First-principles data

r2SCAN with independent particles and HSE06's gap, where absorption reaches 1 per μm gives SrGa2S4 in Fddd (on the r2SCAN structure) a calculated optical gap of 4.42 eV. Experimentally, SrGa2S4 (Fddd) has a band gap of 4.4 eV (orthorhombic).

HSE06 hybrid DFT predicts that cubic perovskite potassium manganese fluoride in Pm-3m, no. 221 has a lattice constant a of 4.209 Å. When it is measured, a = 4.19 Å.

HLE17 gives uranium monoxide (UO) in Fm-3m, no. 225 (geometry: r2SCAN+U) a calculated band gap of 0.00 eV.

optB88-vdW predicts that monoclinic CuO in C2/c has a net moment of 0.00 μB/atom.

HSE06 with spin-orbit coupling predicts that sulvanite Cu3VS4 (r²SCAN-relaxed geometry) has a calculated least direct gap of 2.38 eV.

PBE+U predicts that K2Mn(SO4)2·2H2O in P-1, no. 2 has a volume of 12.7 Å³/atom. In experiments on K2Mn(SO4)2·2H2O (P-1), the volume is 11.94 Å³/atom (diffraction).

revPBE+D3 predicts that IrSi3 in P63mc has a lattice constant a of 4.709 Å and a lattice constant c of 6.139 Å. Measurements on IrSi3 (P63mc) find a = 4.35, c = 6.63 Å (hexagonal).

DFT (PBEsol) predicts that barium nickel fluoride (BaNiF4) in Cmc2_1, no. 36 has an electronic permittivity of 3.32.

HSE06+D3 gives rocksalt yttrium monosulfide a Debye temperature of 396 K. Experiment gives it a Debye temperature of 358 K (single crystal, calorimetric, low-temperature specific heat).

BLYP predicts that thenardite (sodium sulfate) has a lattice constant a of 5.975 Å, a lattice constant b of 10.085 Å and a lattice constant c of 12.533 Å. When it is measured, a = 5.868, b = 9.829, c = 12.302 Å (diffraction, on the paper's own axes).

HSEsol predicts that Hg7InS6Cl5 in P-1 has a calculated least direct gap of 2.56 eV.

LAK predicts that hexagonal close-packed zirconium has an elastic constant C33 of 165 GPa, an elastic constant C44 of 43.9 GPa and an elastic constant C66 of 47.6 GPa. Measurements on it find a C33 of 164.9 GPa (hexagonal, single crystal, 298 K), a C44 of 32.07 GPa (α, hcp, single crystal, 292.85 K, adiabatic) and a C66 of 36 GPa (hexagonal, single crystal).

HSE06+D3 predicts that B1 Fe2 O12 P3 in P6_3/m, no. 176 has a calculated band gap of 4.18 eV.

HSE06 hybrid DFT predicts that Ba2 O11 Te2 V2 in P2_1/m, no. 11 (r²SCAN-relaxed geometry) has a calculated band gap of 4.58 eV.

r2SCANh gives 1T-iron(II) iodide a spin moment of Fe of 3.61 μB. Experiment gives it an ordered moment of 3.7 μB (for Fe).

r2SCAN meta-GGA predicts that vaesite (nickel disulfide) has a bulk modulus of 94 GPa. As measured, it has a bulk modulus of 109 GPa (vaesite, isothermal, linear P-V fit to 4 GPa, static compression).